First-principles data

- LuSi2NbO8 [I-4m2]: r²SCAN lowest optical phonon at the zone centre (negative if imaginary) 125.0 cm⁻¹, mean lattice thermal conductivity at 300 K 14.40 W/(m K), lattice thermal conductivity across the c axis at 300 K 14.38 W/(m K), lattice thermal conductivity along the c axis at 300 K 14.43 W/(m K), mean lattice thermal conductivity at 300 K with a single isotope of each element 14.42 W/(m K)
- CaAl2Te4 [Cccm]: TASK electron effective mass 0.35 m_e
- barium lutetium oxide (Ba3Lu4O9) [R3]: r²SCAN volume 16.1 Å³/atom [measured: volume = 16.24 Å³/atom (diffraction)]
- barium calcium gold phosphide (BaCaAu2P2) [P-3m1]: PET-MAD-S 1.6 (machine-learned potential) formation energy -1.03 eV/atom
- cadmium zinc selenide (Cd3ZnSe4) [R3m]: r²SCAN formation energy -0.76 eV/atom
- Y2Pt3PdGa2 intermetallic [P3m1]: r²SCAN lattice constant a 4.349 Å, lattice constant c 9.111 Å, density 11.23 g/cm³, mean distance to the nearest neighbour 2.693 Å
- yttrium aluminum indium oxide (Y2AlInO6) [Cm], ε_biax = -1% in the (100) plane: r²SCAN (remark: without LO-TO splitting) highest zone-center phonon 749 cm-1
- NbTa3 intermetallic [P42/mmc]: PBEsol theoretical band gap 0.00 eV
- MgZnIn [P-62m]: PET-OMAD-S (machine-learned potential) bulk modulus 52 GPa
- TaNbGe2Si2 [C2/m]: r²SCAN density of states within about 0.2 eV of the Fermi level 0.273 states/eV per atom, Drude plasma energy (mean over directions) 5.502 eV, resistivity times mean free path, ρλ (mean over directions) 13.67 10⁻¹⁶ Ω m²
- Cu2Te2S [C2/m], ε_biax = +3% in the (001) plane: r²SCAN longest distance from S to its first shell of neighbours 2.511 Å, strain normal to the (001) plane -4.280 %
- yttrium nickel phosphide (YNi2P2) [P-3m1], lattice fixed to that of ScNi2P2: PBEsol resistivity from phonons at 300 K (in the basal plane) 18.73 μΩ cm, resistivity from phonons at 300 K (along c) 19.76 μΩ cm, electron-phonon coupling constant λ 0.389, electrons' mean free path at 300 K 6.837 nm
- SrCaPb2O6 [Pmc21]: SevenNet-0 (machine-learned potential) formation energy -1.78 eV/atom
- MgRuPtAl [F-43m]: PBEsol (remark: without LO-TO splitting) highest zone-center phonon 348 cm-1
- Cr4Pd [Fmmm]: HSE06 density of states within about 0.4 eV of the Fermi level 0.655 states/eV per atom
- MnPd3 intermetallic [Pm-3m], lattice fixed to that of MnNi3: r²SCAN magnetic moment 1.11 μB/atom
- strontium copper oxide (SrCuO2) [Cmcm], applied [010]–[001] shear of +1.2%: HSE06 density of states within about 0.2 eV of the Fermi level 0.129 states/eV per atom, energy relative to the unstrained cell 0.508 meV/atom, shear stress 0.948 GPa
- barium zirconium lead oxide (Ba4Zr3PbO12) [Im-3m], under uniaxial strain of -0.8% in the [111] direction: r²SCAN volume 15.0 Å³/atom
- magnesium mercury beryllium sulfide (MgHgBeS3) [Imm2]: PBEsol bulk modulus 69 GPa
- Pb4SiGe5 [Cm]: LDA volume 27.0 Å³/atom
- Na2YSbTe4 [P2/m]: PBEsol (remark: doubtful) static dielectric constant 28.3
- HgBiAs [P3m1]: HSE06 volume 29.4 Å³/atom
- L12 Pd3Sn [Pm-3m], ε_biax = +3% in the (110) plane: MACE-MPA-0 (machine-learned potential) volume 17.3 Å³/atom [measured: unstrained Pd3Sn (Pm-3m): volume = 15.71 Å³/atom (diffraction)]
- Ta5Pt [Cmmm]: PBEsol density of states within about 0.4 eV of the Fermi level 0.808 states/eV per atom, highest zone-centre vibration of the computed cell 187.6 cm⁻¹
- LaCeTiAlO6 [R3]: PBEsol+SOC density of states within about 0.4 eV of the Fermi level 0.822 states/eV per atom, largest spin moment on one atom 1.026 μB, largest orbital moment on one atom, in size 0.847 μB
- TiNb2Mn3 intermetallic [P4/mmm]: SevenNet-l3i5 (machine-learned potential) formation energy -0.20 eV/atom
- SrAg5 intermetallic [P6/mmm], ε_biax = +1.5% in the (11-20) plane: PBEsol density of states within about 0.2 eV of the Fermi level 0.398 states/eV per atom, energy relative to the unstrained cell 3.063 meV/atom, mean in-plane stress, positive in tension 1.725 GPa
- HfZn3 intermetallic [Pm-3m]: PET-OMat-S (machine-learned potential) shear modulus (Hill average) 20.06 GPa, Young's modulus (Hill average) 56.40 GPa, elastic constant C11 100.6 GPa, elastic constant C12 98.85 GPa, elastic constant C44 62.64 GPa, Poisson's ratio (Hill average) 0.406
- In4BPSb4 [R3m]: PBEsol formation energy 0.30 eV/atom
- Ag2PbI4 [C2/m]: PET-MAD-S 1.6 (machine-learned potential) formation energy -0.61 eV/atom
- Ba4TeSe3 [R-3m]: r²SCAN lattice constant a 4.769 Å, lattice constant c 46.83 Å, density 4.935 g/cm³, mean distance to the nearest neighbour 3.358 Å
- VGaRu2 intermetallic [P4/mmm]: PBEsol bulk modulus 259 GPa